Calculated properties

## α-germanium(II) sulfide, atomically thin sheet, 1 layer
rev-vdW-DF2 results
IP: 5.2 eV
experiment: GeS (orthorhombic (GeS-type, Pnma)): ionisation energy 5.7 eV (photoemission)